1. Rb2NaRhI2Br4 (C2/m, #12): optB88-vdW formation energy -1.45 eV/atom
2. Ir2NiCoAl4 (Cmmm, #65): DFT (PBEsol) density of states within about 0.2 eV of the Fermi level 0.418 states/eV per atom, shear modulus (Hill average) 108.3 GPa, Young's modulus (Hill average) 277.9 GPa, Poisson's ratio (Hill average) 0.283, longitudinal speed of sound in a polycrystal 5.935 km/s, transverse speed of sound in a polycrystal 3.265 km/s
3. Mn3Ni2 (P4/mmm, #123): OFR2 (remark: doubtful) density of states within about 0.2 eV of the Fermi level 0.637 states/eV per atom, spin polarisation near the Fermi level -5.00 %, largest spin moment on one atom 3.582 μB
4. LiGeP (P3m1, #156): DFT-LDA formation energy -0.30 eV/atom
5. Ti3Mo2 (R-3m), +2% biaxial strain in the (0001) plane: MACE-MPA-0 (machine-learned potential) volume 16.5 Å³/atom
6. S (P3_221, #154), +1.5% strain applied along the [0001] axis: r2SCAN+D3(BJ) energy relative to the unstrained cell 2.313 meV/atom, uniaxial stress, positive in tension 2.079 GPa
7. Ti2PtNiGe2 (R3m, #160): r2SCAN meta-GGA lattice constant a 4.092 Å, lattice constant c 20.11 Å, density 8.451 g/cm³, mean distance to the nearest neighbour 2.457 Å, shortest distance from Ni to its first shell of neighbours 2.412 Å, longest distance from Ni to its first shell of neighbours 2.488 Å
8. SrPdF6 (Fm-3m, #225): r2SCAN meta-GGA (remark: without LO-TO splitting) highest zone-center phonon frequency 620 cm-1
9. Mg3ZnO4 (Cmmm), +2% biaxial strain in the (001) plane, other dimensions held: G0W0+BSE refractive index at 589 nm with excitons 1.867
10. AgBiO2 (P21/m): r2SCAN meta-GGA shortest distance from Bi to another atom 2.145 Å
11. PdV2O6 (P-1, #2), at the lattice parameters of CuV2O6: PBEsol+DMFT largest lasting moment of a d shell in the paramagnet 0.029 μB, largest instantaneous moment of a d shell 1.438 μB
12. NaGaI4 (I-4, #82): WC volume 44.2 Å³/atom
13. AgCuGa4 (P4/mmm, #123): HSE06 hybrid DFT density of states within about 0.2 eV of the Fermi level 0.253 states/eV per atom
14. 3R-MoSe2: rev-vdW-DF2 calculated band gap 0.85 eV; vs experiment: MoSe2 (R3m): optical gap 1.54 eV (nanostructure, 1 layer, photoluminescence)
15. K2GaScO4 (P2/m): r2SCAN meta-GGA formation energy -2.43 eV/atom
16. Mg3ZrTi2Pd6 (Immm, #71): DFT (PBEsol) formation energy -0.63 eV/atom
17. Mg2ZnO3 (Cc, #9), biaxial ε∥ = -1.2%, (001) plane: r2SCAN meta-GGA volume 11.6 Å³/atom
18. MgTi2O4 spinel (Fd-3m, #227), biaxial ε∥ = +3%, (110) plane: r2SCAN meta-GGA (remark: without LO-TO splitting) highest zone-center phonon frequency 625 cm-1
19. ordered ZnSe0.8Te0.2 (I-4m2, #119), biaxial ε∥ = -1%, (100) plane: HSE06 hybrid DFT calculated band gap 2.00 eV
20. antifluorite Li2O, +4.5% strain applied along the [001] axis: BEEF-vdW volume 8.6 Å³/atom; vs experiment: unstrained Li2O (Fm-3m): volume 8.19 Å³/atom (diffraction)
21. Mn2Fe4Al3Sn3 (Imm2, #44): DFT (PBEsol) energy of mixing from MnFe2Sn3 and MnFe2Al3 in the Cmmm structure -4.001 meV/atom, Poisson's ratio (Hill average) 0.257, longitudinal speed of sound in a polycrystal 5.834 km/s, transverse speed of sound in a polycrystal 3.338 km/s, elastic Debye temperature 437.2 K
22. V2MoO8 (Cmm2, #35): r2SCAN meta-GGA longest distance from V to its first shell of neighbours 2.006 Å
23. CaZrB4 (P6/mmm, #191): DFT (PBEsol) lowest optical phonon at the zone centre (negative if imaginary) 196.7 cm⁻¹, resistivity from phonons at 300 K (in the basal plane) 13.19 μΩ cm, electron-phonon coupling constant λ 0.324, electrons' mean free path at 300 K 11.33 nm
24. TiIrGe (P-6m2, #187): HSE06 hybrid DFT calculated band gap 0.00 eV; vs experiment: TiIrGe (Pnma): band gap 0 eV (a metal, no gap)